DFT results

compound, symmetry, case, method, remark, mean atomic volume [A^3/atom], measured
Y₃Ru₂Sn, No. 123, -, DFT-PBEsol, -, 21.1, -
cubic spinel cobalt ferrite, -, -, DFT-PBEsol, doubtful, 9.2, -
Pb3SnS2Se2, Pmm2, +1.5% uniaxial strain along [100], SOGGA, -, 26.2, -
SrNbF6, Fm-3m, -, PET-MAD-S 1.6 (machine-learned potential), -, 21.3, -
HfCuPb, P63/mmc, -, DFT-PBEsol, -, 18.7, -
NiAg2CuSn2, Immm, -, PET-OMat-S (machine-learned potential), -, 18.3, -
Sn₂Mo₂S₃Se₅, No. 156, -, r2SCAN+rVV10, -, 22.3, -
Sc2GeS4, C2/m, -, DFT-HSE06, -, 21.7, -
YV₂Ru₃, No. 123, at 3 GPa, DFT-PBEsol, -, 14.9, -
NiAuIn, No. 74, +1.6% uniaxial strain along [010], SevenNet-0 (machine-learned potential), -, 18.5, -
potassium niobium oxide, No. 221, +1% uniaxial strain along [001], r2SCAN+D3(BJ)-ATM, -, 12.8, unstrained KNbO3 (P4mm): volume 12.98 Å³/atom (diffraction)
Ca6W2N6O, R-3, at 3 GPa, DFT-PBEsol, -, 15.4, -